Simulation summary

Ba2OI2 (Cmmm), +2% [010] uniaxial strain by DFT-PBE => volume 36.4 Å3/atom
BiLiSe2 (R-3m) by DFT-PBE => volume 24.6 Å3/atom
V6O13 (C2/m), biaxially strained by -1% in the (001) plane by DFT-PBE => volume 11.5 Å3/atom; vs observed: unstrained V6O13 (C2/m): volume = 11.49 Å³/atom (diffraction)
TiScN2 (Pmmn), -1% [010] uniaxial strain by PET-MAD-S 1.6 (machine-learned potential) => volume 10.3 Å3/atom
Ta2Se8I (I422), -0.8% biaxial strain in the (001) plane by DFT-PBE => volume 27.7 Å3/atom
NbBiZn2N4 (Pm), biaxially strained by +0.75% in the (010) plane by DFT-PBEsol => volume 13.3 Å3/atom
2H-Si0.5Ge0.5 by PET-MAD-S 1.6 (machine-learned potential) => volume 21.4 Å3/atom
Pb2MgFeO4 (Pmmm) by MACE-MPA-0 (machine-learned potential) => volume 15.1 Å3/atom
CoRuSi4 (R-3m), at a pressure of 8 GPa by DFT-PBE => volume 13.4 Å3/atom
ordered Cr2S1.5Se1.5 (R3), +0.8% [0001] uniaxial strain by SevenNet-l3i5 (machine-learned potential) => volume 18.9 Å3/atom
B6P (R-3m), -0.5% [0001] uniaxial strain by DFT-PBE => volume 8.7 Å3/atom
HfSiO4 (R-3m) by DFT-PBEsol => volume 9.2 Å3/atom; vs observed: HfSiO4 (I41/amd): volume = 10.73 Å³/atom (diffraction)
AlGa2NP2 (Imm2) by DFT-PBE => volume 17.2 Å3/atom
InAg (Pm), biaxially strained by -0.8% in the (001) plane by DFT-PBEsol (remark: doubtful: the cells may differ in a second way, such as a distortion that only some of them made, so their differences needn't come from the stated change) => volume 20.2 Å3/atom
Al2GaAs3 (Imm2), at a pressure of 6 GPa by PET-OMAD-S+D3(BJ) (machine-learned potential) => volume 20.7 Å3/atom
rock-salt GeSe (Fm-3m) by DFT-PBEsol => volume 21.5 Å3/atom; vs observed: GeSe (Pnma): volume = 22.91 Å³/atom (diffraction)
CuZr (Pm-3m) by DFT-r2SCAN => volume 17.2 Å3/atom
In2Fe3 (R-3m) by DFT-PBEsol => volume 15.2 Å3/atom
AlGa2InS6 (R3) by DFT-PBEsol => volume 18.6 Å3/atom
24R-SiC by Vashishta (force field) => volume 10.3 Å3/atom; vs observed: volume = 10.37 Å³/atom (24-layer polytype, diffraction)
anti-CdCl2-type Cs2O (R-3m), biaxially strained by +1.2% in the (0001) plane by PBEsol+D3(BJ) => volume 30.3 Å3/atom; vs observed: unstrained Cs2O (R-3m): volume = 33.10 Å³/atom (diffraction)
ordered CdS0.75Te0.25 (P3m1) by DFT-r2SCAN => volume 27.7 Å3/atom
CdTl (P4/mmm) by DFT (LDA) => volume 23.7 Å3/atom
AgCl (P63mc) by PBE+D3(BJ) => volume 26.9 Å3/atom; vs observed: AgCl (Fm-3m): volume = 21.33 Å³/atom (diffraction)